| formula | symmetry | case | method | remark | result | observed |
|---|---|---|---|---|---|---|
| ScZrP2 | P4/mmm | (110) surface, 7.9 Å film | HSE12s | - | calculated band gap E_g 0.00 eV | - |
| TlCs4Cl5 | No. 79 | (110)-oriented surface, 22.7 Å thick film | LDA | - | E_vac − E_CBM 1.32 eV | - |
| Sc2Pt2Ga | Immm | (100) surface, 4.2 Å film | PBEsol | - | work function Φ 4.06 eV | - |
| Ca2Ni6Cu3Ag | Imm2 | - | PET-OMat-S (machine-learned potential) | - | VRH shear modulus G 54.54 GPa; Young's modulus (Voigt–Reuss–Hill average) 140.6 GPa; ω_max(Γ) of the simulation cell 288.1 1/cm; mixing enthalpy with respect to P6/mmm CaNi3Cu2 and P6/mmm CaNi3Ag2 9.462 meV per atom; polycrystalline Poisson's ratio ν (Hill average) 0.289; longitudinal wave speed c_L in a polycrystal 5.163 km s⁻¹ | - |
| PdPt14Mn | No. 123 | neutral antisite palladium on the platinum sublattice (Pd(Pt)) (site 2 of 5), supercell size: 32 atoms | PBEsol | - | N(E) within ~0.4 eV of E_F 1.321 states/eV per atom; spin polarisation of the electronic states near the Fermi level 9.08 %; cell spin magnetic moment 9.411 Bohr magnetons; largest atomic spin magnetic moment 3.760 Bohr magnetons | - |
| Pt2RuSc3 | No. 123 | neutral antisite ruthenium on the platinum sublattice (Ru(Pt)), vs. pure elements, 24 atoms/cell | LDA | doubtful: it includes the strain energy of another functional's geometry | formation enthalpy 1.25 eV | - |
| CuP2 | P21/c | - | HSE06+D3(BJ) | - | calculated band gap E_g 1.56 eV | band gap = 1.55 eV (optical absorption edge at room temperature) |
| Zr7C2N5 | No. 2 | - | HSE06 | - | N(E) within ~0.4 eV of E_F 0.249 states/eV per atom | - |
| Sc3Cu3Se4S2 | Cm | - | r²SCAN | - | directional harmonic mean hole mass ⟨1/m_h*⟩⁻¹ 0.449 m₀; VRH shear modulus G 34.76 GPa; Young's modulus (Voigt–Reuss–Hill average) 91.12 GPa; mixing enthalpy with respect to P3m1 ScCuSe2 and P3m1 ScCuS2 3.355 meV per atom; polycrystalline Poisson's ratio ν (Hill average) 0.311; longitudinal wave speed c_L in a polycrystal 5.086 km s⁻¹ | - |
| SnRuVTi | No. 216 | (110)-oriented surface, 8.9 Å thick film | r²SCAN | - | average distance from each atom to its closest neighbor 2.607 Å; slab thickness between the outermost nuclei 7.221 Å; closest atom–atom distance 2.480 Å | - |
| Ta4NbW5 | Cmmm | - | r2SCAN+SOC | doubtful: it includes the strain energy of another functional's geometry | formation energy from the elements -0.08 eV/atom | - |
| RhIrSr6 | No. 38 | neutral missing strontium atom (v(Sr)) (site 4 of 4), supercell size: 24 atoms | HSE06 | - | N(E) within ~0.4 eV of E_F 0.487 states/eV per atom | - |
| Nb2W2Mo | Fmm2 | (110) surface, 5.2 Å film | r2SCAN+SOC | - | N(E) within ~0.2 eV of E_F 1.056 states/eV per atom | - |
| Mo2Co3NiSi6 | Pm | - | r²SCAN | - | V/N 13.4 Å^3/atom | - |
| Y6MnAs2 | P-62m | (10-10) surface, 6.7 Å film | r²SCAN | - | work function Φ 3.05 eV | - |
| Mg6Cd9Bi2Se13 | P1 | close pair | r²SCAN | doubtful: the reference from which the result counts may be unsound | energy change ΔE on forming the pair from isolated defects -0.926 eV | - |
| copper germanate | No. 12 | two-dimensional (2D) nanosheet, 1 layer thick | PBEsol+DMFT | not the ground state | largest long-lived d-shell local moment in the paramagnetic state 0.868 Bohr magnetons; largest equal-time local magnetic moment of any d shell 0.946 Bohr magnetons | - |
| Pd5V | No. 65 | (010)-oriented surface, 11.4 Å thick film | PBEsol | - | work function Φ 4.75 eV | - |
| InCuY4 | No. 11 | (100)-oriented surface, 10.4 Å thick film | HSE06 | - | N(E) within ~0.2 eV of E_F 0.886 states/eV per atom | - |
| AuCuSn2 | P-3m1 | - | HSE06 | - | calculated band gap E_g 0.00 eV | - |
| Ge5Si5C2 | P1 | neutral Li interstitial, 48-atom cell, from the pure elements | SOGGA | doubtful: it includes the strain energy of another functional's geometry | formation enthalpy -1.25 eV | - |
| Sc4RuCu2Zn | R-3m | neutral Sc vacancy (next to 4 Cu, 3 Ru, 6 Sc and 1 Zn), 32-atom cell, from the pure elements | PBEsol | - | formation enthalpy 3.04 eV | - |
| cadmium bromide | No. 166 | two-dimensional (2D) nanosheet, N = 4 layers | rVV10 | - | effective mass of electrons 0.26 m₀ | - |
| In3Cu2Y3 | No. 157 | neutral antisite indium on the copper sublattice (In(Cu)), supercell size: 24 atoms | r²SCAN | - | N(E) within ~0.4 eV of E_F 0.553 states/eV per atom | - |